Mo₂N₄WZr [P2/m], ε_[010] = +1.5%, uniaxial by r2SCAN meta-GGA -> d_max from Mo to its first coordination shell 2.236 Å, average Poisson strain -0.406 %
K₂NiO₂ [I4/mmm], (001) biaxial strain, ε = -1% by DFT (PBEsol) -> unit-cell parameter a 3.879 Å, cell length c 12.70 Å, D_calc 2.936 g/cm3, nearest-neighbor distance averaged over all atoms 2.099 Å, shortest O nearest-neighbour distance 1.685 Å, d_max from O to its first coordination shell 1.685 Å [measured: unstrained K2NiO2 (I4/mmm): a = 3.953, c = 12.853 Å]
calcium dihydride (CaH₂) [Fm3̄m] by DFT (PBE) (remark: without LO-TO splitting) -> top zone-centre optical mode 930 cm⁻¹
Ge₂O₈SiZr [P2/m] by HSE06 hybrid DFT (remark: doubtful: it includes the strain energy of another functional's geometry) -> ΔE relative to the Pmmm configuration -25.63 meV/atom
O₁₀SbTaV₂ [P4], (001) biaxial strain, ε = +0.8% by DFT (PBEsol) -> unit-cell parameter a 6.787 Å, cell length c 3.910 Å, D_calc 5.206 g/cm3, nearest-neighbor distance averaged over all atoms 1.765 Å, shortest O nearest-neighbour distance 1.709 Å, d_max from O to its first coordination shell 2.061 Å
Cd2VAsO7 [C2/m], C2/m order with 100% unlike pairs by DFT-LDA -> theoretical band gap Eg 2.66 eV
Au2Al [P63/mmc] by vdW-DF -> N(E) within ~0.2 eV of EF 0.240 states/eV per atom
Cd₃Se₄Zn [P4̄3m] by DFT (PBEsol) -> C44 25.53 GPa, Hill-averaged Poisson ratio 0.353, aggregate compressional wave velocity VP 3.749 km s⁻¹, S-wave velocity of the polycrystalline material 1.788 km s⁻¹, θD from the mean sound velocity 200.7 K
BaMnO₆SnW [F4̄3m] by DFT (PBE) -> magnetic moment 0.47 μ_B/atom
O₆Pb₂SnZr [P4/mmm] by PBE0@PBE -> theoretical band gap Eg 4.22 eV
C₃Nb₂Ta [Cm], at the lattice parameters of TaNb₂N₃ by LAK -> N(E) within ~0.2 eV of EF 0.707 states/eV per atom
klockmannite cupric selenide, under uniaxial strain of +2% in the [0001] direction, other dimensions fixed by DFT (PBEsol) -> nearest-neighbor distance averaged over all atoms 2.360 Å, shortest Cu nearest-neighbour distance 2.291 Å, d_max from Cu to its first coordination shell 2.479 Å
AlN₂Y [R3̄m] by DFT (PBEsol) -> enthalpy of formation -1.40 eV/atom
Bi₂PbTe₄ [I4̄m2] by PET-OMat-S (machine-learned potential) (remark: without LO-TO splitting) -> top zone-centre optical mode 109 cm⁻¹
Pt [Fm-3m] by DFT (PBE) -> B0 250 GPa [measured: bulk modulus = 278.3 GPa (300 K)]
BaCdFeH₆ [F4̄3m] by DFT (PBEsol) (remark: doubtful) -> mh* (harmonic average over directions) 6.950 mₑ
PbS₄Sc₂ [Pnma] by DFT (PBE) -> mean atomic volume 21.9 Å3/atom [measured: volume = 21.40 Å³/atom (diffraction)]
YInAlN3 [C2/m], on the lattice of ScInAlN3 by DFT (PBEsol) -> nearest-neighbor distance averaged over all atoms 2.150 Å, mean bond length between the Y site and its 6 nearest neighbours 2.281 Å
AgSn₂ [P6/mmm] by DFT (PBE) -> mean atomic volume 24.7 Å3/atom
Ga₂SeTe [P4/mmm] by DFT-LDA (remark: doubtful) -> N(E) within ~0.2 eV of EF 0.453 states/eV per atom, mean magnitude of the group velocity on the Fermi surface 7.730 10⁵ m/s
HgMgS₂ [R3m] by DFT-LDA -> C13 42.42 GPa, C33 88.77 GPa, C44 14.22 GPa
SiSn [P6₃mc] by HSE06 hybrid DFT -> theoretical minimum vertical band gap 0.750 eV
Na2Mg2CS [P4mm], +0.75% biaxial strain in the (001) plane by HSE06@PBE -> theoretical band gap Eg 1.30 eV
rutile-type rhodium(IV) oxide, at the lattice parameters of RuO₂ by DFT (PBEsol) -> nearest-neighbor distance averaged over all atoms 1.941 Å, mean bond length between the Rh site and its 6 nearest neighbours 1.959 Å
aphthitalite (K₃NaO₈S₂), ε_biax = +2.4% in the (101̄0) plane, all other strains zero by PBE0@PBE -> theoretical band gap Eg 7.89 eV
C₆Si₅Sn [Pm], (001) biaxial strain, ε = +0.75% by GLLB-SC -> theoretical minimum vertical band gap 2.205 eV
strontium zirconium trioxide (SrZrO₃) [Imma], +1.2% shear, axes [010] and [001] by DFT (PBEsol) -> theoretical band gap Eg 3.60 eV
As₂F₁₂KRb [P1̄], at the lattice parameters of CsKAs₂F₁₂ by HSE06@PBE -> theoretical minimum vertical band gap 7.727 eV
CrGaGeMn₅ [Amm2] by DFT (PBEsol) (remark: doubtful) -> unit-cell parameter a 4.113 Å, lattice parameter b 5.180 Å, cell length c 8.687 Å, D_calc 8.416 g/cm3, nearest-neighbor distance averaged over all atoms 2.447 Å, shortest Mn nearest-neighbour distance 2.423 Å
Tl3AsS3 [R3m], +1% biaxial strain in the (11-20) plane by HSE06@PBE -> theoretical minimum vertical band gap 1.361 eV
tetragonal strontium nickel molybdate, ε_[100] = +1%, uniaxial by r2SCAN meta-GGA -> magnetic moment 0.20 μ_B/atom
CaO₄Zn₃ [Cm] by DFT (PBE) -> enthalpy of formation -1.75 eV/atom